| compound | space group | system | experiment | method | remark | total magnetic moment per atom [Bohr magnetons per atom] |
|---|---|---|---|---|---|---|
| Cu₂CrP₂O₈ | P1̄, No. 2 | - | - | r²SCAN | - | 0.0 |
| MoAu₇ | Im3̄m, No. 229 | - | - | revPBE | - | 0.5 |
| Mg₃Tm | Pm3̄m, No. 221 | - | - | PBE+U | - | 0.3 |
| NaAgCoO₂ | C2/m, No. 12 | - | - | PBE+U | - | 0.0 |
| Cr₃CoS₄Br₄ | - | ultrathin sheet | - | HSE | - | 0.8 |
| MnFeCo₆ | P4/mmm, No. 123 | - | - | GGA-PBEsol | - | 1.8 |
| BaLuV₂O₆ | Cmmm, No. 65 | - | - | PBE+U | - | 0.0 |
| FeCl₂ (ferrous chloride) | C2/m, No. 12 | +1% uniaxial strain parallel to [010] | unstrained FeCl2 (R-3m): saturation moment per atom = 1.467 μB (single crystal, in a saturating field, 4.2 K, saturation magnetisation above the metamagnetic transition) | GGA-PBEsol | not the ground state | 0.0 |
| LiScCoF₆ | P4₂nm, No. 102 | - | - | PBE+U | - | 0.3 |
| TiBrCl | P4/nmm, No. 129 | - | - | WC | - | 0.7 |
| Re₃Fe₃Pt₂ | Amm2, No. 38 | - | - | GGA-PBE | - | 0.4 |
| Bi₂TaOsO₈ | I4̄, No. 82 | - | - | revPBE | - | 0.1 |
| Cd3MnTe4 | Pmm2 | +4.5% biaxial strain in the (001) plane | - | r2SCAN+rVV10 | - | 0.0 |
| MnZn | Pm3̄m, No. 221 | (110) biaxial strain, ε = +2% | - | r²SCAN | - | 1.9 |
| CuInF₄ | Cmmm, No. 65 | sheared by +1.8% between the [010] and [100] axes | - | GGA-PBE | - | 0.0 |
| K₃MoI₆ | Fm3̄m, No. 225 | - | - | PW91 | - | 0.3 |
| VO2 | I4/mmm | - | - | GGA-PBEsol | - | 0.3 |
| NaAgCuF₄ | Pc, No. 7 | - | - | DFT-LDA | - | 0.1 |
| Mn₃PdSb₁₂ | P1̄, No. 2 | - | - | GGA-PBE | - | 0.1 |
| B2 CoFe | - | at a pressure of 4.5 GPa | CoFe (CsCl type (B2), Pm-3m) at ambient pressure: saturation moment per atom = 2.35 μB (atomically ordered) | GGA-PBE | - | 2.3 |
| Ti3Ru2Al3 | Pmm2 | - | - | GGA-PBE | - | 0.1 |
| MgCo₇O₈ | P3m1, No. 156 | - | - | GGA-PBE | not the ground state | 1.3 |
| FeCo₅ | P3̄m1, No. 164 | - | - | r²SCAN | - | 2.0 |
| MnCr₂O₄ (manganese chromite) | I4₁md, No. 109 | (100) biaxial strain, ε = +3% | unstrained MnCr2O4 (spinel, Fd-3m): saturation moment per atom = 0.171 μB (4 K) | HSEsol | - | 0.0 |
| WFeCo2P2 | Pmc21 | -4.5% biaxial strain in the (001) plane | - | GGA-PBE | - | 0.5 |
| Ni₂Cu₃ | R3̄m, No. 166 | - | - | AM05 | doubtful | 0.0 |
| La3FeAl2O9 | Cmmm | - | - | r²SCAN | doubtful: the run may have ended in a false, metastable or unconverged electronic or spin state | 0.1 |
| FeCo₆ | R3̄m, No. 166 | (0001) biaxial strain, ε = +1.5% | - | GGA-PBEsol | - | 1.7 |
| Cu6Ti2CrF18 | P-3m1 | - | - | r²SCAN | - | 0.1 |
| FeAlO₃ | R32, No. 155 | - | FeAlO3 (orthorhombic, Pna21): saturation moment per atom = 0.08 μB (powder, approximate, spontaneous magnetization per Fe) | PBEsol+U | - | 0.0 |
| TiVO₄ | Cmmm, No. 65 | biaxially strained by +1.6% in the (100) plane, cell otherwise fixed | - | GGA-PBE | - | 0.2 |
| Mg₂Mn₃O₅ | C2/m, No. 12 | - | - | PBE+U | - | 0.0 |